Simulation summary

With DFT-HSE06, we obtain for rhombohedral Ba2LaO6Ru (space group R-3) ((0001) plane strained biaxially by +1.5%, remaining dimensions unchanged) (remark: not the ground state) a max. atomic spin moment m$_{s}$ of 1.905 Bohr magnetons, a strain energy per atom of 6.411 meV/atom and an average in-plane normal stress (+ tensile, − compressive) of 4.240 GPa. In experiments on unstrained Ba2LaO6Ru (P-1), the ordered moment is 1.96 μB (powder, for Ru, neutron diffraction).
With r²SCAN+rVV10, we obtain for SrCoO$_{2}$ (space group No. 152) a max. atomic spin moment m$_{s}$ of 2.442 Bohr magnetons.